compound & space group & system & method & remark & result & measured \\
\hline
cubic Cs$_2$SnBr$_6$ & - & in the Cs$_2$SnCl$_6$ lattice & DFT-PBE & - & mean NN distance 2.897 Å; Br-site bond distance averaged over the first neighbor shell 2.640 Å & - \\
SnZrSe2Te2 & - & sheet, -1.2% biaxial strain in its plane & DFT-PBE & doubtful & DOS near E$_F$ (about ±0.2 eV) 0.204 states/eV per atom & - \\
Tl$_2$SnCl$_6$ & Fm$\bar{3}$m & - & DFT-PBE & - & mean atomic volume 30.1 Å3/atom & volume 27.53 Å³/atom (diffraction) \\
D022 TiAl$_3$ & - & - & DFT (r2SCAN) & - & bulk modulus B 116 GPa & bulk modulus 97 GPa (ultrasonic pulse echo) \\
Cu$_2$PbSiO$_6$ & R3 & - & DFT-PBEsol & - & net spin moment 0.20 μB per atom & - \\
BaSrZr$_2$O$_6$ & Fm$\bar{3}$m & ε$_{biax}$ = +0.8% in the (111) plane & DFT-PBE & - & calculated E$_{gap}$ 3.12 eV & - \\
B2 AuZn & - & - & MACE-MPA-0 (machine-learned potential) & - & arithmetic mean of the Voigt and Reuss shear moduli 14.92 GPa; Young's modulus E in the Hill approximation 42.98 GPa; elastic constant C$_{11}$ 122.0 GPa; elastic constant C$_{12}$ 118.2 GPa; elastic constant C$_{44}$ 41.15 GPa; Poisson's ratio (Voigt–Reuss–Hill average) 0.440 & C11 141.8 GPa (single crystal, ultrasonic pulse echo), C12 133.9 GPa (single crystal, experiment), C44 66.6 GPa (single crystal, 0 K, resonant ultrasound spectroscopy) \\
Hf$_2$ZrSSe$_5$ & P3m1 & - & PET-OMat-S+D3(BJ) (machine-learned potential) & - & mean atomic volume 23.9 Å3/atom & - \\
InAlN$_2$ & P3m1 & ε$_{biax}$ = +2% in the (0001) plane & HSEsol & - & calculated E$_{gap}$ 1.92 eV & Al0.5In0.5N (alloy, wurtzite, P63mc): optical gap 2.56 eV (film, sputtered on sapphire, degenerate n-type 10^20-10^21 cm-3, Burstein-Moss shifted) \\
Pb$_3$LaTa$_3$O$_{12}$ & R3m & +2% [0001] uniaxial strain & DFT-PBEsol & - & calculated direct gap E$_g$,dir 2.965 eV & - \\
CuPt-ordered InGaP$_2$ & - & - & PBE+D3(BJ) & - & electron band mass 0.07 m0 & InGaP2 (partially ordered, R3m): electron mass 0.08 m_e (film, from linear shift of interface free-electron to acceptor line in GaAs/InGaP2 heterostructure, magneto-photoluminescence) \\
stannite Cu$_2$CdSnSe$_4$ & I$\bar{4}$2m & - & hybrid DFT (HSE06) & - & calculated direct gap E$_g$,dir 0.598 eV & band gap 0.89 eV \\
HfOs & Pm-3m & - & PW91 & - & DOS near E$_F$ (about ±0.2 eV) 0.147 states/eV per atom & - \\
Na4MnSiF12 & R-3m & - & DFT-PBEsol & doubtful & electron band mass 7.37 m0 & - \\
Li$_2$NbAsO$_6$ & R3 & uniaxial strain ∥ [0001]: +3%, transverse dimensions constant & PET-OMat-S+D3(BJ) (machine-learned potential) & - & elastic strain energy 3.062 meV atom⁻¹; uniaxial stress σ (positive in tension) 3.239 GPa & - \\
Ta$_2$O$_5$ & I4/mmm & - & DFT-PBE & - & ΔH$_f$ -2.74 eV/atom & Ta2O5 (β, orthorhombic): formation enthalpy -3.0313 eV/atom \\
SnGe3 & P3m1 & +0.5% uniaxial strain along [0001] & DFT (LDA) & - & strain averaged over the two transverse directions -0.098 % & - \\
Gd$_2$CuO$_4$ & I4/mmm & -1% [110] uniaxial strain & DFT-PBEsol & - & net spin moment 2.00 μB per atom & - \\
Sc$_7$Cl$_{10}$ & C2/m & ε$_{biax}$ = -0.5% in the (001) plane & DFT-PBEsol & - & longest Sc–X distance (X = first-shell neighbor) 2.657 Å; (001) out-of-plane strain 0.344 % & - \\
GeSiO$_4$ & Pmn2$_1$ & +2.4% biaxial strain in (001), no Poisson relaxation & MACE-MPA-0 (machine-learned potential) & - & elastic strain energy 18.83 meV atom⁻¹; average of the two in-plane principal stresses (tension taken as positive) 13.46 GPa & - \\
MnCoPd$_3$Pt$_3$ & Pmm2 & - & DFT-PBEsol & - & DOS near E$_F$ (about ±0.2 eV) 1.269 states/eV per atom; spin polarization around the Fermi energy -40.23 %; largest single-site spin moment (m$_{max}$) 3.833 Bohr magnetons & - \\
WMo & Cmmm & -1.6% [001] uniaxial strain & DFT-PBE & - & mean atomic volume 15.9 Å3/atom & - \\
Na2S & Fm-3m & - & PBEsol+D3(BJ) & - & mean atomic volume 22.0 Å3/atom & volume 23.39 Å³/atom (diffraction) \\
Sn$_9$Si$_7$ & Cmm2 & ε$_{biax}$ = -0.8% in the (001) plane & DFT (LDA) & - & DOS near E$_F$ (about ±0.4 eV) 0.090 states/eV per atom & - \\
InLiO & C2/m & - & DFT-PBEsol & - & ΔH$_f$ -1.10 eV/atom & - \\
rhombohedral Bi2Se3 & R-3m & - & PBE+D3(BJ) & - & cell length a 4.141 Å; c lattice constant 28.38 Å; ρ 7.742 g/cm3; mean NN distance 2.903 Å; minimum first-shell distance around Se 2.863 Å; longest Se–X distance (X = first-shell neighbor) 3.065 Å & a = 4.15, c = 28.55 Å (X-ray diffraction), density 7.51 g/cm³ (298 K) \\
GeSc$_2$Se$_2$Te$_2$ & I$\bar{4}$m2 & +1.6% biaxial strain in (001), no Poisson relaxation & DFT-PBEsol & - & elastic strain energy 5.871 meV atom⁻¹; average of the two in-plane principal stresses (tension taken as positive) 2.422 GPa & - \\
anti-Ruddlesden-Popper Sr$_4$Sb$_2$O & - & in the Sr$_4$Bi$_2$O lattice & DFT-PBEsol & - & wavenumber of the lowest-lying optical phonon at the Brillouin zone centre (negative if imaginary) -62.45 1/cm & - \\
ScZn2Se3F & P-6m2 & at 4 GPa & rev-vdW-DF2 & - & calculated direct gap E$_g$,dir 1.271 eV & - \\
AgCuCl$_2$ & R$\bar{3}$m & under 8 GPa pressure & DFT-PBEsol & - & volumetric change -9.630 % & - \\
Ga$_2$AlAs$_2$Sb & Cm & shear strain of +2.25% between the [001] and [010] directions & DFT (LDA) & - & elastic strain energy 1.400 meV atom⁻¹; τ$_{shear}$ 0.827 GPa & - \\
SnSiC$_2$ & P3m1 & -2.25% biaxial strain in (0001), no Poisson relaxation & DFT-PBEsol & - & mean NN distance 1.929 Å; minimum first-shell distance around Sn 2.069 Å; longest Sn–X distance (X = first-shell neighbor) 2.177 Å & - \\